orthorhombic Cu2SiSe3 in Imm2, at a pressure of 0.5 GPa by optB88-vdW -> volume 21.9 Å³ per atom
orthorhombic MgWO4 (magnesium wolframate) in Cmcm by SCAN -> volume 13.0 Å³ per atom; vs observed: MgWO4 (P2/c): volume 10.98 Å³/atom (diffraction)